Simulation summary

MACE-MPA-0 (machine-learned potential) run on monoclinic Ca3CdS3Se3Zn2 in Cm, #8 (remark: without LO-TO splitting) finished: highest Γ-point phonon frequency = 314 1/cm
r²SCAN run on tetragonal hafnium iron zinc germanide HfFe4Zn2Ge in P4/mmm, #123 finished: E_form = 0.09 eV/atom
GGA-PBEsol run on trigonal ordered Ba1.5Ca0.5HfS4 in P-3m1, #164 finished: electron effective mass = 0.41 mₑ
r²SCAN run on Cr2TiTa2C5 in R3m finished: mean density of states in a window of roughly ±0.2 eV centred on E_F = 0.330 states/eV per atom, spin polarisation in the vicinity of the Fermi level = 35.49 %, largest local magnetic moment (spin contribution) = 2.484 Bohr magnetons
HSE run on tetragonal ordered MnSe0.2Te0.8 in I-4m2, #119, on the lattice of Cd5SeTe4 finished: elastic stiffness coefficient c44 = 18.87 GPa, largest local magnetic moment (spin contribution) = 4.755 Bohr magnetons, polycrystalline Poisson's ratio ν (Hill average) = 0.299, polycrystalline P-wave velocity = 3.450 km s⁻¹, v_t (polycrystal) = 1.848 km s⁻¹, Debye temperature derived from elastic moduli = 189.7 K
GGA-PBEsol run on cubic chromium gold selenide Cr2AuSe4 in Fd-3m, #227 finished: elastic stiffness coefficient c44 = 23.87 GPa, largest local magnetic moment (spin contribution) = 2.758 Bohr magnetons, polycrystalline Poisson's ratio ν (Hill average) = 0.390, polycrystalline P-wave velocity = 4.005 km s⁻¹, v_t (polycrystal) = 1.704 km s⁻¹, Debye temperature derived from elastic moduli = 209.4 K
GGA-PBEsol run on orthorhombic tantalum oxide Ta3O8 in Pmma, #51, +1.5% uniaxial strain along [010] finished: mean density of states in a window of roughly ±0.4 eV centred on E_F = 0.439 states/eV per atom, E_strained − E_unstrained = 5.596 meV atom⁻¹, uniaxial stress (+ tensile, − compressive) = 8.712 GPa
SevenNet-0 (machine-learned potential) run on tetragonal Fe-Co-Mn compound Fe9Co2Mn in P4/mmm, #123 finished: mean atomic volume = 11.4 Å3/atom
SevenNet-0 (machine-learned potential) run on orthorhombic Mn-Rh compound Mn5Rh in Amm2, #38 finished: E_form = -0.03 eV/atom
GGA-PBEsol run on cubic barium scandium ruthenium oxide Ba2ScRuO6 in Fm-3m, #225 (remark: not the ground state) finished: magnetic moment = 0.28 μB per atom
HSE run on PbCO3 in Pmmn (remark: doubtful) finished: electron effective mass = 2.74 mₑ
LDA run on L11 PtCu in R-3m finished: bulk elastic modulus = 254 GPa
PBEsol+SOC run on inverse Heusler CoFe2Si in F-43m, #216 finished: magnetic moment = 1.22 μB per atom [expt.: saturation moment per atom = 1.3 μB (polycrystal, 1.8 K, SQUID magnetometry)]
DD-r²SCANH run on I2Br in C2, +1% uniaxial strain along [100], other dimensions held (remark: doubtful: differences from other cells or methods may come from unequal k-meshes, smearings or other settings) finished: calculated minimum direct band gap = 2.518 eV
r²SCAN run on tetragonal hafnium vanadium oxide HfVO4 in I41md, #109, +1.5% uniaxial strain along [100] finished: mean density of states in a window of roughly ±0.4 eV centred on E_F = 0.247 states/eV per atom, spin polarisation in the vicinity of the Fermi level = 99.95 %, largest local magnetic moment (spin contribution) = 1.051 Bohr magnetons, E_strained − E_unstrained = 3.002 meV atom⁻¹, uniaxial stress (+ tensile, − compressive) = 6.053 GPa
MACE-MPA-0 (machine-learned potential) run on Sc4PtNi2Ge in R-3m finished: bulk elastic modulus = 102 GPa